PBE predicts that a two-dimensional crystal of GST124 (GeSb2Te4) (biaxially strained in plane by +1%) has a strain-induced change in total energy of 1.219 meV/atom and a mean in-plane 2D stress (positive = tensile) of 1.044 N/m.

PBE predicts that FGaMnO5Sr2 (Pmmm, orthorhombic) (sheared by +1.5% between the [100] and [001] axes) (remark: not the ground state) has a net magnetization of 0.30 μ_B/atom.

r²SCAN predicts that AlGa4In2Sb7 (Imm2, orthorhombic) (remark: doubtful: it includes the strain energy of another functional's geometry) has a heat of formation of -0.22 eV per atom.

MACE-MPA-0 (machine-learned potential) gives GeO8Ta3 (I-42m, tetragonal) a heat of formation of -2.51 eV per atom.

PBEsol gives NaCl-type cuprous chloride (remark: without LO-TO splitting) a maximum zone-center phonon frequency (no LO-TO splitting) of 59 cm-1. In experiments on CuCl (F-43m), the highest zone-centre phonon is 166 cm⁻¹ (4.2 K, inelastic neutron scattering).

PBEsol gives Ga3AlP3As (Cm) (+1.5% uniaxial strain along [010]) a CBM effective mass of 0.32 m₀.

LDA+SOC gives fcc gold (at 16 GPa) a density of states within about 0.2 eV of the Fermi energy of 0.283 states/eV per atom and an average Fermi velocity of 13.29 10⁵ m/s.

PBE predicts that PtNiCu2 (C2/m) (+3% biaxial strain in the (010) plane) has an a-axis lattice constant of 8.931 Å, a lattice parameter b of 2.620 Å, a lattice parameter c of 4.599 Å, a theoretical density of 11.99 g/cm³, an average nearest-neighbor distance of 2.603 Å and a shortest Ni–neighbor distance in the first coordination shell of 2.613 Å.

PBE0 predicts that GeInO7ScSi (P1, triclinic) has a calculated bandgap of 5.89 eV.

MACE-MPA-0 (machine-learned potential) gives ordered Ga0.5Al1.5O3 (R32, rhombohedral) a V/N of 9.0 Å³ per atom.

PET-MAD-S 1.6 (machine-learned potential) predicts that In3BP2As2 (Cm) has a bulk elastic modulus of 70 GPa.

MACE-MPA-0 (machine-learned potential) predicts that LaLu2AlO6 (Pmn21) has a V/N of 13.3 Å³ per atom.

MACE-MPA-0 (machine-learned potential) predicts that CuAu-I ordered InGaAs2 (P-4m2) has a heat of formation of -0.28 eV per atom.

PBEsol gives AgAuTe (Cmcm) a softest optical mode frequency at q = 0 (negative if unstable) of 24.90 cm-1.

PBEsol predicts that ordered MgS0.5Se0.5 (P4/mmm, tetragonal) (uniaxially strained by +1.5% along [110]) has a CBM effective mass of 0.31 m₀.

PBE predicts that BaMo2As2 (I4/mmm) (remark: doubtful: the cell is unstable against strain in DFT) has a C11 of 95.82 GPa, a C12 of 118.9 GPa, a C13 of 54.51 GPa, a C33 of 116.1 GPa and a C44 of 31.43 GPa.